Simulation summary

Within rigid-ion Morse (force field), SnSiO4 (space group P2) (remark: without LO-TO splitting) is found to have a highest zone-center phonon of 1005 cm⁻¹.

SnGe2SiO8 (space group Imm2) was studied in MACE-MPA-0 (machine-learned potential), where its volume equals 10.0 Å³ per atom.

B5N4P (space group R3m) (-4.5% biaxial strain in the (0001) plane) was studied in DFT (PBE), where its volume equals 6.5 Å³ per atom.

cubic perovskite cesium lead tribromide was studied in GLLB-SC, where its electron effective mass equals 0.25 electron masses.

MoN (molybdenum mononitride) (space group P6_3/mmc) (+1% biaxial strain in the (0001) plane) was studied in DFT (PBEsol), where its volume equals 10.0 Å³ per atom. In the lab, unstrained MoN (P63mc) shows a volume of 10.01 Å³/atom (diffraction).

Within SevenNet-l3i5 (machine-learned potential), Ni2PdFe2Mn (space group Cm) (+1.2% biaxial strain in the (001) plane) is found to have a volume of 12.7 Å³ per atom.

AlTi2Mo (space group Fm-3m) was studied in PW91, where its formation energy equals -0.33 eV per atom.

GaInPAs (space group Pmm2) was studied in DFT-LDA, where its formation energy equals -0.27 eV per atom.

Within DFT (PBEsol), Zr3HfO8 (space group Pmm2) (+6.75% shear strain between [100] and [010]) (remark: doubtful) is found to have a hole mass (harmonic mean over directions) of 1.193 m_e.

Sc2CH2 (space group I-4m2) was studied in DFT (r2SCAN), where its density equals 2.008 g/cm³, its mean distance to the nearest neighbour equals 2.030 Å, its lattice constant a equals 3.893 Å, its lattice constant c equals 11.34 Å and its mean distance from the Sc site to its 5 nearest neighbours equals 2.099 Å.

Within PET-MAD-S 1.6 (machine-learned potential), YHf2Zr (space group Pmm2) (+3.6% uniaxial strain along [001], other dimensions held) is found to have an energy relative to the unstrained cell of 12.09 meV/atom and a uniaxial stress, positive in tension of 4.165 GPa.

Al2NiCo (space group Pmn2_1) was studied in r²SCAN+rVV10, where its density of states within about 0.2 eV of the Fermi level equals 0.626 states/eV per atom.

Within DFT (PBEsol), MoW2Si6 (space group C2/m) is found to have a density of states within about 0.2 eV of the Fermi level of 0.087 states/eV per atom.

Within GFN1-xTB (tight binding), GaInP2 (space group P3m1) (-1% uniaxial strain along [1-100]) is found to have a volume of 24.1 Å³ per atom.

Within DFT (PBEsol), Al2Ga2SbAs3 (space group R3m) (+4.5% biaxial strain in the (11-20) plane, other dimensions held) is found to have an energy relative to the unstrained cell of 42.88 meV/atom and a mean in-plane stress, positive in tension of 5.753 GPa.

NbY (space group Cm) was studied in LAK, where its formation energy equals 0.30 eV per atom.

Within DFT (r2SCAN), Al3PAs2 (space group P3m1) is found to have a calculated smallest direct gap of 2.747 eV.

BiBa2ScO6 (space group P4/mmm) (P4/mmm order with 67% unlike pairs) was studied in DFT (r2SCAN), where its volume equals 14.9 Å³ per atom.

In2GaAlO6 (space group R3) was studied in DFT (PBE), where its calculated smallest direct gap equals 2.396 eV.

Within MACE-MPA-0 (machine-learned potential), PbCsClI2 (space group P4/mmm) is found to have a formation energy of -1.32 eV per atom.

Within DFT (PBE), TiNbTaN3 (space group P-62c) is found to have a density of states within about 0.4 eV of the Fermi level of 0.256 states/eV per atom.

Zn3Cd2S5 (space group R3m) was studied in mBJ, where its hole mass (harmonic mean over directions) equals 0.726 m_e.

MnAs (manganese monoarsenide) (space group Pnma) was studied in DFT (PBEsol), where its magnetic moment equals 0.79 μB per atom. In the lab, MnAs (NiAs type, P63/mmc) shows a saturation moment per atom of 1.7 μB (0 K).

Bi2Mn2O3Se2 (space group I4/mmm) (+2% uniaxial strain along [100]) was studied in DFT (PBE) (remark: not the ground state), where its density of states within about 0.2 eV of the Fermi level equals 0.322 states/eV per atom, its spin polarisation near the Fermi level equals 0.87 %, its largest spin moment on one atom equals 3.534 μB, its energy relative to the unstrained cell equals 1.910 meV/atom and its uniaxial stress, positive in tension equals 1.783 GPa.